Calculated properties

crystal  space group  theory  remark  energy of formation [eV/atom]  lab value
ordered Hg0.75Zn0.25S0.25Te0.75  R3m, No. 160  r2SCAN  -  -0.29  -
Be2 Hg3 Se2 Te3  R3m, No. 160  r2SCAN  -  -0.24  -
Ti5 Zn3  Cmmm, No. 65  r2SCAN  -  -0.14  -
Ba1 Ga2 Ir1  P63/mmc, No. 194  LAK  doubtful: it includes the strain energy of another functional's geometry  -0.60  -
As2 Ca2 Ge1  Cmc21, No. 36  r2SCAN  -  -0.94  -
ordered ZrNb2MoSi1.5Ge0.5  C2, No. 5  PET-OMAD-S (machine-learned potential)  -  -0.55  -
ordered Ta0.5Nb0.5N  P3m1, No. 156  r2SCAN  -  -0.94  -
Ga1 Mg4 Pb5  P4/mmm, No. 123  TPSS  doubtful: it includes the strain energy of another functional's geometry  -0.04  -
Al1 Rh1 Sr2  R3m, No. 160  LDA  -  -0.44  -
C4H6N6S3  C2/c, No. 15  mBEEF  doubtful: it includes the strain energy of another functional's geometry  0.03  -
Al3 Co1 Ni3 Pt1  P4mm, No. 99  PBEsol  -  -0.52  -
Li2 Pd1 Se2  Cmc21, No. 36  rev-vdW-DF2  doubtful: it includes the strain energy of another functional's geometry  -0.84  -
In5P2Sb3  Immm  HSE06  doubtful: it includes the strain energy of another functional's geometry  0.02  -
Hf2Pt3Si4  P-3m1  r2SCAN  -  -0.63  -
ordered Mg0.8Hg0.2S  R-3m, No. 166  BLYP  doubtful: it includes the strain energy of another functional's geometry  -1.21  -
La2 N2 Te2 Ti1  I4/mmm, No. 139  LDA  doubtful: it includes the strain energy of another functional's geometry  -1.68  -
Ag7Ni3  C2/m  LDA  doubtful: it includes the strain energy of another functional's geometry  0.25  -
Cd4 La3 Pd4  Immm, No. 71  HSE06  -  -0.75  -
Ba2NiN2  I4/mmm  PET-OMat-S (machine-learned potential)  -  -0.43  -
O8 Sr1 Zn7  P3m1, No. 156  vdW-DF-cx  doubtful: it includes the strain energy of another functional's geometry  -1.74  -
CoPt2Ni3Si6  P4mm  MACE-MPA-0 (machine-learned potential)  -  -0.46  -
Ag2 Mg1 S4 Sn1  P-42m, No. 111  PBEsol  -  -0.53  -
O4 Sr1 W1  I41/amd, No. 141  r2SCAN  -  -2.84  O4 Sr1 W1 (I41/a): formation enthalpy = -1639 kJ/mol (298 K, Barin's thermochemical tables)
ordered HfSe2.5S0.5  Pm, No. 6  r2SCAN+D3(BJ)  -  -1.23  -